Simulation summary

We ran r²SCAN on BaZrN2 (space group No. 122) and found that its computed band gap is 2.65 eV. As measured, BaZrN2 (P4/nmm) has a band gap of 1.97 eV (polycrystal, optical absorption edge).

When Sr3FeO (space group No. 221) is calculated with LDA, the density of states within about 0.4 eV of the Fermi level is 1.333 states/eV per atom, the spin polarisation near the Fermi level is -61.03 % and the largest spin moment on one atom is 2.822 μB.